Simulation summary

Calculations on SrHOBr in P6₃mc, no. 186 with HSEsol+SOC yield a calculated lowest direct bandgap of 5.536 eV, a reciprocal of the direction-averaged inverse hole effective mass of 1.099 m0, a shear modulus (VRH average) of 15.97 GPa, a Hill-averaged Young's modulus of 42.05 GPa, a C11 of 68.26 GPa and a C12 of 31.32 GPa.
With r²SCAN, we obtain for SrGaScS₄ in P4/nbm, no. 125 (on the lattice of SrGaAlS4) a calculated lowest direct bandgap of 3.321 eV.
Calculations on InGa₂P₂Bi in Cm, no. 8 with HISS yield a calculated lowest direct bandgap of 0.596 eV.
With B3PW91, we obtain for MgCu₂SiS₂Se₂ in Fmm2, no. 42 a calculated lowest direct bandgap of 2.748 eV.
With evGW@r²SCAN, we obtain for CdIn₂SiN₄ in I4̄2m, no. 121 (at 10 GPa) a calculated lowest direct bandgap of 2.486 eV.
Calculations on ordered In₀.₄Ga₀.₂Al₀.₄As in I4̄m2, no. 119 (on the lattice of In2GaAl2P5) with HSE06 yield a calculated lowest direct bandgap of 1.820 eV.
With RS-DDH, we obtain for K₂CdSnS₄ in C2, no. 5 (+0.8% uniaxial strain along [010]) a calculated lowest direct bandgap of 3.584 eV.
Calculations on barium hexafluoroplumbate(IV) in R3̄m, no. 166 with optB88-vdW yield a calculated lowest direct bandgap of 2.832 eV.
With HISS, we obtain for Pb₃ZnSn₂Te₆ in Amm2, no. 38 (on the lattice of Pb3CdSn2Te6) (remark: doubtful) a calculated lowest direct bandgap of 1.268 eV.
With DD-r²SCANH, we obtain for MgGa₄O₇ in C2/c, no. 15 (at 3 GPa) a calculated lowest direct bandgap of 6.322 eV.
With PBEsol, we obtain for SrHfO3 in R-3 (+2% biaxial strain in the (0001) plane) a calculated lowest direct bandgap of 4.355 eV. In the lab, SrHfO3 (Pnma) shows a band gap of 6.1 eV (film, spectroscopic ellipsometry).
With PBEsol, we obtain for ScAgSe2 in R3m (+3% uniaxial strain along [0001], other dimensions held) a calculated lowest direct bandgap of 1.136 eV.
With LDA, we obtain for Ge5SSe2Te2 in R3m a calculated lowest direct bandgap of 0.379 eV.
Calculations on Ga₄N₂PAs in I4̄, no. 82 with HSE06 yield a calculated lowest direct bandgap of 1.911 eV.
With LDA, we obtain for InAl₂P₂As in P3m1, no. 156 a calculated lowest direct bandgap of 0.952 eV.
Calculations on caesium silver bismuth bromide in Fm3̄m, no. 225 (at 2 GPa) with HSE06 yield a calculated lowest direct bandgap of 3.243 eV. In experiments on Cs2AgBiBr6 (Fm-3m), the smallest direct gap is 2.5 eV (film, optical absorption).
With DD-r²SCANH, we obtain for magnesium metavanadate in C2/m, no. 12 (+1.6% biaxial strain in the (001) plane) (remark: doubtful: this method may have relaxed the cell to another structure than the given one) a calculated lowest direct bandgap of 5.430 eV.
With HSE06, we obtain for magnesium metagermanate ilmenite (+0.5% uniaxial strain along [0001]) a calculated lowest direct bandgap of 6.048 eV. In experiments on unstrained MgGeO3 (Pbca), the optical gap is 5.68 eV (polycrystal, 295 K, diffuse reflectance).
Calculations on SrGaPO in P3m1, no. 156 (on the lattice of BaGaPO) with ωB97X yield a calculated lowest direct bandgap of 6.602 eV.
Calculations on wolframite-type zinc molybdenum oxide (-1.5% biaxial strain in the (100) plane) with DD-RSH-CAM yield a calculated lowest direct bandgap of 4.797 eV. When unstrained ZnMoO4 (wolframite, P2/c) is measured, the band gap is 3.22 eV.
With GW (G₀W₀@r²SCAN), we obtain for Sr₂Sc₂O₅ in C2/m, no. 12 (at 2.5 GPa) a calculated lowest direct bandgap of 5.422 eV.
With DD-PBE0, we obtain for YGa₂AlN₄ in Pmm2, no. 25 a calculated lowest direct bandgap of 3.385 eV.
With r²SCAN, we obtain for Al6P5As in C222 a calculated lowest direct bandgap of 1.870 eV.
With HSE06, we obtain for ordered Mg₀.₄Hg₀.₂Zn₀.₄Se in I4̄m2, no. 119 (at 0.5 GPa) a calculated lowest direct bandgap of 1.931 eV.
With GW (G₀W₀@HSE06), we obtain for anhydrous oxalic acid in P2₁/c, no. 14 (at 1 GPa) a calculated lowest direct bandgap of 7.508 eV.
Calculations on Ca3PBrI2 in Pm (on the lattice of Cd3PBrI2) with HISS+SOC yield a calculated lowest direct bandgap of 3.051 eV.
With DSH, we obtain for aluminum monophosphide in P4₂/mnm, no. 136 a calculated lowest direct bandgap of 2.836 eV. In experiments on AlP (zincblende, F-43m), the smallest direct gap is 3.62 eV (300 K, excitonic gap, photoluminescence).
With TASK, we obtain for SnSi5 in I-4m2 (+3% uniaxial strain along [001], other dimensions held) a calculated lowest direct bandgap of 0.866 eV.
Calculations on FeAsTe in P2₁/c, no. 14 (-1% uniaxial strain along [010]) with HSE06 yield a calculated lowest direct bandgap of 1.666 eV, a total energy per atom referenced to zero strain of 1.489 meV/atom and a uniaxial stress σ (positive in tension) of -2.739 GPa.
Calculations on BeInAlTeSe₃ in P1, no. 1 with PBE0 yield a calculated lowest direct bandgap of 2.763 eV.
Calculations on AlSiP in R3m, no. 160 with AK13 yield a calculated lowest direct bandgap of 2.904 eV.
Calculations on ordered PbSe₀.₂₅Te₀.₇₅ in Cmmm, no. 65 with HSE06 yield a calculated lowest direct bandgap of 0.738 eV.